* ZrHf3N4 [R-3m]: PBEsol average DOS within approximately ±0.2 eV of the Fermi level 0.305 states/eV per atom
* ordered Sn₀.₅Ge₀.₅ [R3̄m], +2.25% axial strain along [112̄0] at fixed cross-section: PBE average DOS within approximately ±0.2 eV of the Fermi level 0.066 states/eV per atom, elastic strain energy 3.651 meV atom⁻¹, uniaxial normal stress (compression negative) 1.835 GPa
* CoHfSi₂ [Pmmm]: PBE average DOS within approximately ±0.2 eV of the Fermi level 0.596 states/eV per atom, Fermi velocity averaged over the Fermi surface 3.929 10⁵ m/s
* ReNiS₄ [P2/m]: PBEsol average DOS within approximately ±0.2 eV of the Fermi level 0.513 states/eV per atom
* B2 AuMg [Pm3̄m]: PBEsol average DOS within approximately ±0.2 eV of the Fermi level 0.281 states/eV per atom, Fermi velocity averaged over the Fermi surface 13.45 10⁵ m/s, m.p. 1352 K; vs measured: melting point = 1423 K
* PtCo₂Si₆ [Immm], under biaxial strain of -1.5% in the (100) plane: PBEsol average DOS within approximately ±0.2 eV of the Fermi level 0.284 states/eV per atom, elastic strain energy 5.860 meV atom⁻¹, average in-plane normal stress (+ tensile, − compressive) -4.560 GPa
* rock-salt TiN [Fm-3m]: RPBE average DOS within approximately ±0.2 eV of the Fermi level 0.439 states/eV per atom, Fermi velocity averaged over the Fermi surface 6.830 10⁵ m/s
* AuCuSn8 [C222], -2% uniaxial strain along [100]: PBEsol average DOS within approximately ±0.2 eV of the Fermi level 0.434 states/eV per atom, elastic strain energy 1.577 meV atom⁻¹, uniaxial normal stress (compression negative) -1.167 GPa
* Zr₂Au [I4/mmm]: RPBE average DOS within approximately ±0.2 eV of the Fermi level 0.525 states/eV per atom, Fermi velocity averaged over the Fermi surface 4.132 10⁵ m/s
* CuCoGe₂ [Pmn2₁]: PBEsol average DOS within approximately ±0.2 eV of the Fermi level 0.396 states/eV per atom
* BiHgCaF [P4/nmm]: PBEsol average DOS within approximately ±0.2 eV of the Fermi level 0.192 states/eV per atom
* BAl₂Sb₂As [P3m1]: PBEsol average DOS within approximately ±0.2 eV of the Fermi level 0.099 states/eV per atom, arithmetic mean of the Voigt and Reuss shear moduli 27.01 GPa, isotropic Young's modulus in the Voigt–Reuss–Hill (VRH) scheme 70.81 GPa, stiffness matrix element C11 85.90 GPa, stiffness matrix element C12 46.35 GPa, stiffness matrix element C13 39.41 GPa
* dinickel germanide [P6₃/mmc], external pressure of 6 GPa: r2SCAN average DOS within approximately ±0.2 eV of the Fermi level 0.560 states/eV per atom
* MoNbTi₂C₄ [R3m], +6.75% [0001]/[11̄00] shear strain: LDA average DOS within approximately ±0.2 eV of the Fermi level 0.390 states/eV per atom
* TaWMo2C4 [P-6m2], +3% uniaxial strain along [1-100]: PBEsol average DOS within approximately ±0.2 eV of the Fermi level 0.308 states/eV per atom, elastic strain energy 3.858 meV atom⁻¹, uniaxial normal stress (compression negative) 4.066 GPa
* SnIn₅AgCu [P4mm], external pressure of 1.5 GPa: LAK (remark: doubtful) average DOS within approximately ±0.2 eV of the Fermi level 0.322 states/eV per atom
* PbAl₂Mn₂Si [P4mm]: LDA average DOS within approximately ±0.2 eV of the Fermi level 0.799 states/eV per atom, DOS spin polarization near EF -60.13 %, largest local spin magnetic moment μ_spin 1.389 Bohr magnetons
* NiMgH₂ [P4/mmm], under biaxial strain of +2% in the (001) plane: PBE average DOS within approximately ±0.2 eV of the Fermi level 0.179 states/eV per atom, Fermi velocity averaged over the Fermi surface 7.595 10⁵ m/s, average in-plane normal stress (+ tensile, − compressive) 4.385 GPa
* NbHfN₂ [P6̄m2]: revPBE average DOS within approximately ±0.2 eV of the Fermi level 0.348 states/eV per atom, Fermi velocity averaged over the Fermi surface 4.557 10⁵ m/s
* L12 Pd₃V: revPBE average DOS within approximately ±0.2 eV of the Fermi level 1.258 states/eV per atom, Fermi velocity averaged over the Fermi surface 2.214 10⁵ m/s, DOS spin polarization near EF 85.45 %, largest local spin magnetic moment μ_spin 1.421 Bohr magnetons
* W2MoN3 [Immm], on the lattice of Hf2MoN3: PBE average DOS within approximately ±0.2 eV of the Fermi level 0.868 states/eV per atom
* ordered CdS₀.₅Se₀.₅ [R3̄m]: LDA average DOS within approximately ±0.2 eV of the Fermi level 0.282 states/eV per atom, Fermi velocity averaged over the Fermi surface 3.207 10⁵ m/s
* ordered In₀.₅Al₀.₅Sb [R3̄m]: r2SCAN+D4 average DOS within approximately ±0.2 eV of the Fermi level 0.582 states/eV per atom, Fermi velocity averaged over the Fermi surface 7.597 10⁵ m/s
* Na₆GeS [P6̄m2], external pressure of 4 GPa: r2SCAN average DOS within approximately ±0.2 eV of the Fermi level 0.207 states/eV per atom